Compound & Space group & System & lab value & Functional & Remark & Result \\
\hline
Ba$_2$SrAg$_6$ & No. 191 & - & - & PBEsol & - & ΔH$_f$ -0.2 eV/atom \\
Rb$_2$CdO$_2$ & No. 60 & (001) face, 9.4-Å-thick slab & - & r2SCAN & - & EA 1.6 eV \\
Ta$_4$Pt$_5$Zn & No. 123 & (101) face, 11.1-Å-thick slab & - & HISS & - & theoretical bandgap energy 0.0 eV \\
PtSbTe & No. 198 & (001) face, 6.5-Å-thick slab & - & PBEsol & doubtful: the cells may differ in a second way, such as a distortion that only some of them made, so their differences needn't come from the stated change & DOS near E$_F$ (about ±0.2 eV) 0.806 states/eV per atom \\
RuRh3 & I4/mmm & (100) surface, 5.7 Å film & - & PBEsol & - & workfunction 5.1 eV \\
Pt$_2$NiCu$_5$ & No. 160 & (11$\bar{2}$0) face, 3.9-Å-thick slab & - & PBEsol & - & DOS near E$_F$ (about ±0.2 eV) 0.863 states/eV per atom; spin polarization near E$_F$ -42.96 %; largest on-site spin moment 0.790 Bohr magnetons \\
AlB2-type ZrB$_2$ & No. 191 & - & - & LDA (VWN) & - & DOS near E$_F$ (about ±0.4 eV) 0.106 states/eV per atom \\
Ce$_6$CoSn$_2$ & No. 189 & - & - & AM05+SOC & doubtful & largest on-site spin moment 0.110 Bohr magnetons \\
SrTiN$_2$ & No. 129 & (100) face, 17.3-Å-thick slab & bulk SrTiN2 (P4/nmm): band gap 1.63 eV (polycrystal, optical absorption edge) & LDA & - & theoretical bandgap energy 1.0 eV \\
Cu8Se & I4/mmm & (100) surface, 7.8 Å film & - & r2SCAN & doubtful: the cells may differ in a second way, such as a distortion that only some of them made, so their differences needn't come from the stated change & workfunction 4.9 eV \\
wolframite-type MgWO$_4$ & - & substitutional Cu on the Mg site, 12.5% Cu substitution & - & mTASK & doubtful: the run may have ended in a false, metastable or unconverged electronic or spin state & net spin magnetisation per cell 1.053 Bohr magnetons \\
Ta5Rh & Cmmm & (010) surface, 13.6 Å film & - & r2SCAN+SOC & - & DOS near E$_F$ (about ±0.2 eV) 0.906 states/eV per atom \\
In3N2P & P1 & neutral N interstitial, 24-atom cell & - & rev-vdW-DF2 & doubtful: the moment doesn't fit the electron count, so bands are partly filled on this k-mesh & net spin magnetisation per cell 1.179 Bohr magnetons; largest on-site spin moment 0.315 Bohr magnetons \\
demicheleite-(Cl) (BiSCl) & Pnma & - & band gap 1.89 eV (SbSI type) & HSE06@PBE & - & theoretical maximum gap around the Fermi energy 2.441 eV; theoretical HOMO-LUMO energy gap ΔE$_{HL}$ 2.441 eV \\
AgSbSe$_3$ & No. 12 & - & - & PET-OMat-S (machine-learned potential) & - & polycrystalline shear modulus in the Voigt-Reuss-Hill approximation 10.79 GPa; VRH Young's modulus 28.87 GPa; ν (Hill average) 0.337; v$_L$ (polycrystal) 2.827 km s⁻¹; polycrystalline transverse sound velocity 1.401 km s⁻¹; elastic-constant Debye temperature T$_D$ 153.8 K \\
YScPd & P31m & In substituting for Sc, 1 in 9 & - & HISS & - & DOS near E$_F$ (about ±0.4 eV) 0.704 states/eV per atom \\